compound & space group & case & experiment & method & computed lowest direct bandgap [eV] \\
\hline
Tl3AsSe3 & R3m & on the lattice of Tl3AsS3 & unstrained Tl3AsSe3 (R3m): band gap 1.3 eV & DFT (PBE) & 0.344 \\
MgZn$_3$O$_4$ & P3m1 & - & Mg0.25Zn0.75O (alloy, wurtzite, P63mc): band gap 3.8 eV (film, 300 K, optical absorption) & optB88-vdW & 1.389 \\
In2Al3As5 & R3m & +3% biaxial strain in the (0001) plane & - & DFT-LDA & 0.422 \\
In$_2$TeSe & - & 2D sheet & - & HSE06@PBE & 1.811 \\